First-principles data

1. I1 Ta2 in C2/m, monoclinic: GGA-PBEsol transverse acoustic velocity vT in polycrystalline form 2.098 km/s, elastic Debye temperature θD 254.6 K
2. HfGeO4 in Cmmm: GGA-PBEsol transverse acoustic velocity vT in polycrystalline form 3.740 km/s, elastic Debye temperature θD 558.0 K
3. Cl1 F2 Na3 in C2/c, monoclinic: GGA-PBEsol transverse acoustic velocity vT in polycrystalline form 2.554 km/s, elastic Debye temperature θD 335.2 K
4. hcp Sr: AM05 transverse acoustic velocity vT in polycrystalline form 1.579 km/s, elastic Debye temperature θD 138.4 K [observed: Sr (Fm-3m): transverse speed of sound 1.45 km/s, Debye temperature 147 K (low temperature)]
5. Hf1 O6 Pb2 Sn1 in C2/m, monoclinic: DFT-LDA transverse acoustic velocity vT in polycrystalline form 2.757 km/s, elastic Debye temperature θD 388.3 K
6. 2H-SiC in P63mc: SevenNet-l3i5 (machine-learned potential) transverse acoustic velocity vT in polycrystalline form 6.223 km/s, elastic Debye temperature θD 940.6 K [observed: SiC (3C, F-43m): Debye temperature 1200 K (quoted as acoustic-phonon Debye temperature, approximate); SiC (phase not stated): transverse speed of sound 7.43 km/s (ultrasonic)]
7. O6 Pb2 Sc1 V1 in Amm2, orthorhombic, on the lattice of Pb2ScNbO6: GGA-PBEsol transverse acoustic velocity vT in polycrystalline form 2.034 km/s, elastic Debye temperature θD 283.6 K
8. layered hexagonal AlN: GGA-PBE transverse acoustic velocity vT in polycrystalline form 6.017 km/s, elastic Debye temperature θD 924.8 K [observed: AlN (P63mc): transverse speed of sound 6.4 km/s (from the single-crystal elastic constants), Debye temperature 1150 K (298 K)]
9. NiAs-type TiAs in P63/mmc, hexagonal, started as NiAs type: r2SCAN meta-GGA transverse acoustic velocity vT in polycrystalline form 3.582 km/s, elastic Debye temperature θD 454.9 K
10. C1 Ge1 Si8 in Imm2, orthorhombic: GFN1-xTB (tight binding) transverse acoustic velocity vT in polycrystalline form 4.408 km/s, elastic Debye temperature θD 542.9 K
11. zinc-blende SnGe: SevenNet-0 (machine-learned potential) transverse acoustic velocity vT in polycrystalline form 1.484 km/s, elastic Debye temperature θD 160.3 K
12. Al in Fm-3m, cubic: GGA-PBEsol transverse acoustic velocity vT in polycrystalline form 3.897 km/s, elastic Debye temperature θD 514.0 K [observed: transverse speed of sound 3.04 km/s (298 K), Debye temperature 433 K (compiled low-temperature limit)]